Within HSE03, Sb substituting for As (8-fold site) in RbZn4As3 [P4/mmm] (1 in 12) is found to have a theoretical widest DOS gap near the Fermi level E_F of 0.455 eV and a theoretical energy gap between occupied and unoccupied states of 0.455 eV. In the lab, undoped RbZn4As3 (P4/mmm) shows a band gap of 0.58 eV (polycrystal, Arrhenius fit of intrinsic resistivity above 595 K).
Within HSE, a V_S (q = 0) center (site 3 of 5) in Pb7S5SeTe [Cm, monoclinic] (42-atom cell) is found to have a theoretical widest DOS gap near the Fermi level E_F of 0.702 eV and a theoretical energy gap between occupied and unoccupied states of 0.702 eV.
A V_Cs (q = 0) center in Br6CrCs2K [Fm-3m, cubic] (30-atom cell) was studied in DD-RSH-CAM (remark: doubtful: the moment doesn't fit the electron count, so bands are partly filled on this k-mesh), where its theoretical widest DOS gap near the Fermi level E_F equals 3.724 eV, its theoretical energy gap between occupied and unoccupied states equals 0.000 eV, its total spin moment per cell equals 8.5 Bohr magnetons and its maximum local spin moment equals 3.025 Bohr magnetons.
Within HSE, an In_Ti center (site 2 of 2) in O8Sr2Ti3 [C2/m, monoclinic] (1 in 6) is found to have a theoretical widest DOS gap near the Fermi level E_F of 2.324 eV, a theoretical energy gap between occupied and unoccupied states of 2.071 eV, a total spin moment per cell of 1 Bohr magnetons and a maximum local spin moment of 0.500 Bohr magnetons.
Within LDA, P substituting for Se (next to 1 Ba, 3 Sn and 2 Sr) in BaSrSn2Se4 [P2/m] (1 in 16) is found to have a theoretical widest DOS gap near the Fermi level E_F of 0.930 eV and a theoretical energy gap between occupied and unoccupied states of 0.000 eV.
Within mBEEF, Cd3S2Te [Fdd2, orthorhombic] is found to have a theoretical widest DOS gap near the Fermi level E_F of 1.367 eV and a theoretical energy gap between occupied and unoccupied states of 1.367 eV.
A neutral O vacancy (next to 2 Al and 1 In) in In2GaAlO6 [P1] (30-atom cell) was studied in GGA-PBEsol, where its theoretical widest DOS gap near the Fermi level E_F equals 1.304 eV and its theoretical energy gap between occupied and unoccupied states equals 1.304 eV.
Within LDA, a Zn_Ag center (site 2 of 2) in Ag2AlSbTe4 [I-4, tetragonal] (1 in 10) is found to have a theoretical widest DOS gap near the Fermi level E_F of 0.675 eV and a theoretical energy gap between occupied and unoccupied states of 0.000 eV.
Within PBE0, a Cu_Ag center (site 2 of 4) in Ag4Ge2HgS7 [Cc, monoclinic] (1 in 8) is found to have a theoretical widest DOS gap near the Fermi level E_F of 2.258 eV and a theoretical energy gap between occupied and unoccupied states of 2.258 eV.
Within r2SCANh+SOC, Ge3Pt5Si2Ti5 [R3m, rhombohedral] (remark: doubtful: the step to a band edge, which was taken from another method's bands, may not hold here) is found to have a theoretical widest DOS gap near the Fermi level E_F of 1.476 eV and a theoretical energy gap between occupied and unoccupied states of 1.476 eV.
Within HSE, a Cd_i (q = 0) center in Cd2SSe [I41/amd, tetragonal] (32-atom cell) is found to have a theoretical widest DOS gap near the Fermi level E_F of 0.643 eV and a theoretical energy gap between occupied and unoccupied states of 0.000 eV.
cesium iodate (CsIO3) [Pmn21, orthorhombic] was studied in HSE, where its theoretical widest DOS gap near the Fermi level E_F equals 4.475 eV and its theoretical energy gap between occupied and unoccupied states equals 4.475 eV. In experiments on CsIO3 (R3m), the band gap is 4.2 eV (powder).